First-principles data

PET-OMat-S (machine-learned potential) gives TiSi2O6 (C222) (at a pressure of 5 GPa) a mean atomic volume of 15.3 Å³/atom.
DFT (PBEsol) predicts that Be2Sn2P3Sb (C2) (remark: without LO-TO splitting) has a highest optical phonon frequency at Γ of 578 cm⁻¹.
HSE06 hybrid DFT predicts that body-centered tetragonal indium has a near-Fermi-level density of states (DOS, window half-width ≈ 0.2 eV) of 0.381 states/eV per atom and a Fermi velocity averaged over the Fermi surface of 17.64 10⁵ m/s.
r2SCAN meta-GGA gives ordered Au3In0.5Al0.5 (P4/mmm) (remark: without LO-TO splitting) a highest optical phonon frequency at Γ of 186 cm⁻¹.
DFT (PBEsol) gives NiPd2Fe (P4/mmm) (-1% biaxial strain in the (001) plane) a net magnetic moment μ of 1.13 μB per atom.
SG4 gives the Rh-Cu-Al compound Rh4CuAl3 (R-3m) (uniaxially strained by -0.5% along [1-100]) a near-Fermi-level density of states (DOS, window half-width ≈ 0.2 eV) of 0.372 states/eV per atom.
PET-OMat-S (machine-learned potential) predicts that ZrCo2Ge3 (I4/mmm) has a formation energy from the elements of -0.41 eV atom⁻¹.
PET-MAD-S 1.6+D3(BJ) (machine-learned potential) gives coesite (silica) (C2/c) (uniaxially strained by -0.8% along [001]) a mean atomic volume of 11.3 Å³/atom. In experiments on unstrained SiO2 (C2/c), the volume is 11.39 Å³/atom (diffraction).
HSE12 predicts that tetragonal potassium manganese fluoride (I4/mcm) (uniaxially strained by +3% along [001]) (remark: not the ground state) has a largest atomic spin magnetic moment of 4.667 μ_B. In experiments on KMnF3 (Pnma), the ordered moment is 4.8 μB (for Mn, give or take 0.2, at 10 K, by neutron diffraction, on a powder).
r2SCAN meta-GGA gives Sc6MoO12 (R-3) a mean atomic volume of 11.3 Å³/atom.
HSE06+D3 predicts that perfluoropentacene (C22F14) (C2/m) (at a pressure of 2 GPa) (remark: doubtful: two programs disagree under rVV10) has a dilatation ΔV/V of -10.51 %.
DFT (PBEsol) gives the hafnium niobium palladium silicide HfNb2Pd15Si3 (Cmmm) a mean atomic volume of 15.1 Å³/atom.